{"compound": "(112̄0)-oriented NiAs-type PtPb surface", "system": "6.5 Å film", "method": "DFT (PBEsol)", "work function [eV]": 4.41}
{"compound": "(101̄0)-oriented anti-CdI2-type Ti₂O surface", "system": "10.3 Å film", "method": "DFT-LDA", "work function [eV]": 3.37}
{"compound": "(112̄0)-oriented TiAl surface", "space_group": "P6̄m2", "system": "8.6 Å film", "method": "DFT (PBE)", "work function [eV]": 3.37}
{"compound": "(112̄0)-oriented C₂Si surface", "space_group": "P3m1", "system": "7.4 Å film", "method": "HSE03", "work function [eV]": 4.85}
{"compound": "TiPtSi2", "space_group": "P21/m", "system": "(010) surface, 7.4 Å film", "method": "DFT (PBEsol)", "work function [eV]": 4.47}
{"compound": "Zr", "system": "(111) film, about 10 Å thick", "method": "DFT (PBEsol)", "work function [eV]": 4.36}
{"compound": "CaGe", "system": "thin (001)-oriented layer, about 8 Å thick, with La for the outermost Ca", "method": "r2SCAN meta-GGA", "work function [eV]": 2.50}
{"compound": "PdSe2", "space_group": "Pa-3", "system": "(001) surface, 9.2 Å film", "method": "RPBE", "work function [eV]": 4.56, "expt.": "PdSe2 (puckered pentagonal layered, Pbca): work function 4.88 eV (film, 20 layers, Kelvin probe force microscopy)"}
{"compound": "YInSSe₂", "system": "Ca-for-Y substitution (CaY) in a sheet, 25% Ca", "method": "DFT (PBEsol)", "remark": "doubtful", "work function [eV]": 7.27}
{"compound": "(001)-oriented Pd₃B surface", "space_group": "Pnma", "system": "7.2 Å film", "method": "DFT (PBE)", "work function [eV]": 4.80}
{"compound": "(112̄0)-oriented AgAl surface", "space_group": "R3̄m", "system": "8.9 Å film", "method": "DFT (PBE)", "work function [eV]": 4.38}
{"compound": "(110)-oriented LaAg₂ surface", "space_group": "Imma", "system": "10.0 Å film", "method": "DFT (PBEsol)", "work function [eV]": 3.35}